crystal, space group, case, theory, remark, result, lab value
Mn3Fe2Co6Ge, Imm2, -, GGA-PBEsol, -, E_f -0.1 eV atom⁻¹, -
CaIn3, P63/mmc, "scandium dopant on a calcium site (Sc_Ca), site fraction 1/6", rev-vdW-DF2, -, average DOS within approximately ±0.4 eV of the Fermi level 0.505 states/eV per atom, -
Nb2Fe, I4/mmm, "(100) facet, 4.7 Å slab", N12, -, vacuum work function 3.6 eV, -
ZrTeS4, P2/m, "freestanding sheet, 1-layer-thick film", rVV10, -, IP 6.3 eV, -
Fe2Co3Ge, P-3m1, "neutral cobalt vacancy (V_Co) (next to 5 Fe and 3 Ge), 36-atom supercell, elemental reference states", GGA-PBEsol, doubtful, defect formation enthalpy ΔHf 0.7 eV, -
MgCd2ZnTe4, Pm, "Al substituting for Zn, 1 in 4", r²SCAN, doubtful, substitution energy E_sub 1.1 eV, -
Fe2Co2Pd, I4/mmm, -, GGA-PBEsol, -, transverse wave speed cT in a polycrystalline solid 3.012 km s⁻¹; Debye temperature from elastic constants 442.1 K, -
Sc3Sb2Te, -, "(010)-oriented slab, slab thickness ca. 12 Å, Miller indices {110} in the underlying cubic lattice, Bi substitution at the outermost Sb positions", HSE, doubtful, vacuum work function 3.9 eV, -
ordered W0.4Mo0.6S0.4Se1.6, -, freestanding sheet, r²SCAN, -, unit cell dimension a 3.289 Å; cell parameter along the b axis 28.46 Å; distance between the outermost atomic planes 3.524 Å, -
Se, Pm-3m, "(111) facet, 16.1 Å slab", HSE, doubtful: it includes the strain energy of another functional's geometry, surface energy σ 0.4 J/m2, Se (P3121): mean surface energy = 0.291 J/m² (sessile drop)
ScPtZn, P31m, "neutral C interstitial, 27-atom cell, from the pure elements", r²SCAN, -, defect formation enthalpy ΔHf 1.5 eV, -
Ba4In2O, I41/amd, "(001) facet, 22.8 Å slab", BEEF-vdW, -, vacuum work function 2.8 eV, -
Ba3Ga2Si4, C2/m, "(001) facet, 8.8 Å slab", r²SCAN, -, theoretical VBM–CBM gap 0.0 eV, -
alpha-V2O5, Pmmn, "(100) facet, 8.8 Å slab", SG4, doubtful: it includes the strain energy of another functional's geometry, surface energy σ 0.6 J/m2, -
TaNb2W8, C2/m, "(001) facet, 13.7 Å slab", GGA-PBEsol, -, surface energy σ 3.8 J/m2, -
RbVO3, Pbcm, "(010) surface, 22.6 Å film", HSE, -, theoretical Eg^dir 4.425 eV, "bulk RbVO3 (Pbcm): band gap = 3.1 eV (powder, 295 K, diffuse reflectance)"
CoCu2Al8, C2/m, "(001) facet, 5.0 Å slab", GGA-PBEsol, -, vacuum work function 4.2 eV, -
CrTiCN, P-1, "neutral carbon on the nitrogen site (C_N), 32-atom supercell, elemental reference states", GGA-PBEsol, -, defect formation enthalpy ΔHf 1.5 eV, -
NbV2, P63/mmc, "(10-10) facet, 8.7 Å slab", HSE, doubtful: it includes the strain energy of another functional's geometry, surface energy σ 2.8 J/m2, -
Ni5CuGe2, Pbam, -, r²SCAN, -, average DOS within approximately ±0.4 eV of the Fermi level 0.493 states/eV per atom, -
ordered Mg0.5Hg0.5GaAlS3Se, P1, -, revPBE0, -, theoretical VBM–CBM gap 3.6 eV, -
M-type LuTaO4, C2/c, "Ni substituting for Ta, 1 in 4", r²SCAN, -, cell spin magnetic moment 1 μB; maximum atom-resolved spin moment 0.268 μB, -
InTaO4, Pnc2, "gallium dopant on an indium site (Ga_In), site fraction 1/4", DSH, -, theoretical widest band gap in the vicinity of the Fermi level 6.244 eV; theoretical E_LUMO − E_HOMO 6.244 eV, -
CaRuRhC2, I-4m2, "(100) surface, 11.1 Å film", HSE, -, vacuum work function 4.7 eV, -
La3SeO3, R-3, -, r²SCAN, -, mean atomic volume 22 Å³/atom, -
Mg3Hg2ZnTe6, P3m1, "arsenic dopant on a tellurium site (As_Te) (next to 4 Hg), site fraction 1/18", PBE0, -, theoretical E_LUMO − E_HOMO 0.000 eV, -
RbKMgH4, I4mm, "neutral Rb-on-K antisite, 63-atom cell", HSE, -, theoretical widest band gap in the vicinity of the Fermi level 4.359 eV; theoretical E_LUMO − E_HOMO 4.359 eV, -
In4B4P2SbAs5, I-42m, -, r²SCAN, -, mixing enthalpy with respect to P-4m2 In2B2PSb3 and P-4m2 In2B2PAs3 -6.709 meV/atom, -
Si6CGe5, C222, -, r²SCAN+rVV10, -, theoretical widest band gap in the vicinity of the Fermi level 0.267 eV; theoretical E_LUMO − E_HOMO 0.267 eV, -
Zr2TiCu, P4/mmm, "(110) facet, 6.5 Å slab", r²SCAN, -, nearest-neighbor distance averaged over all atoms 2.792 Å; film thickness measured between the outermost atomic centers 4.418 Å; minimum interatomic distance 2.694 Å, -
Mo4W2Si3, C2, -, r²SCAN, -, average DOS within approximately ±0.4 eV of the Fermi level 0.433 states/eV per atom; mixing enthalpy with respect to P-31m W2Si and P-31m Mo2Si -6.462 meV/atom, -
Ta3Te2Se4, Cm, -, HSE12, -, average DOS within approximately ±0.4 eV of the Fermi level 0.250 states/eV per atom, -